At the DFT-PBE level, rhombohedral Cd3Ga2O6 (#160) (uniaxial strain ∥ [11-20]: +3%) shows an average volume per atom of 13.9 Å³ per atom. According to GFN1-xTB (tight binding), Si (Ia-3) has an average volume per atom of 20.2 Å³ per atom. In experiments on Si (Ia-3), the volume is 18.26 Å³/atom (diffraction). At the EAM (force field) level, orthorhombic Fe3Co2Ni7 (#25) (ε_biax = +1.2% in the (001) plane) shows an average volume per atom of 11.2 Å³ per atom. At the DFT-PBE level, Ruddlesden-Popper Sr2HfO4 (#139) shows an average volume per atom of 15.5 Å³ per atom. At the DFT-PBE level, rhombohedral K2CdSe2O6 (#166) shows an average volume per atom of 17.1 Å³ per atom. As measured, it has a volume of 16.14 Å³/atom (298 K, diffraction). According to DFT-r2SCAN, tetragonal Hf2SnO6 (#139) (under 4 GPa pressure) has an average volume per atom of 10.6 Å³ per atom. According to DFT-PBE, tetragonal BaCaZr2O6 (#123) (under 2 GPa pressure) has an average volume per atom of 14.4 Å³ per atom. According to DFT-PBE, tetragonal InGaAl2N4 (#111) (under 7.5 GPa pressure) has an average volume per atom of 11.7 Å³ per atom. At the MACE-MPA-0 (machine-learned potential) level, ScLuO3 (R-3) shows an average volume per atom of 12.7 Å³ per atom. According to DFT-r2SCAN, monoclinic ordered GeS0.5Se1.5 (#5) has an average volume per atom of 27.1 Å³ per atom. According to DFT-PBEsol, cubic strontium nickel tungstate (#225) has an average volume per atom of 12.1 Å³ per atom. As measured, Sr2NiWO6 (I4/m) has a volume of 12.22 Å³/atom (diffraction). At the SevenNet-0 (machine-learned potential) level, cubic MoGe (#198) shows an average volume per atom of 15.7 Å³ per atom. According to DFT-PBEsol, orthorhombic ZrTaTi6Si8 (#25) (under 4 GPa pressure) has an average volume per atom of 14.3 Å³ per atom. At the DFT-r2SCAN level, cubic SrCaNb2O6 (#225) shows an average volume per atom of 13.0 Å³ per atom. At the DFT-r2SCAN level, rock-salt PbTe (Fm-3m) shows an average volume per atom of 34.7 Å³ per atom. Experiment gives it a volume of 33.61 Å³/atom (298 K, diffraction). At the DFT-PBEsol level, trigonal In2AuCl3 (#164) shows an average volume per atom of 26.2 Å³ per atom.